Simulation summary

* ε-GaSe, two-dimensional structure, 2L: DFT (LDA) valence band maximum below the vacuum level 5.7 eV [expt.: GaSe (P-6m2): ionisation energy = 5.4 eV (ultraviolet photoemission in ultrahigh vacuum)]
* vacancy-ordered double perovskite Rb2PtI6(111) surface, film thickness 19.3 Å: DFT (LDA) EA 5.2 eV